First-principles data

## α-germanium monoselenide in Pnma, orthorhombic, biaxially strained by -2% in the (100) plane
HSE06@PBE results
calculated minimum direct band gap: 1.409 eV
measured: unstrained GeSe (Pnma): smallest direct gap = 1.15 eV (single crystal, room-temperature absorption)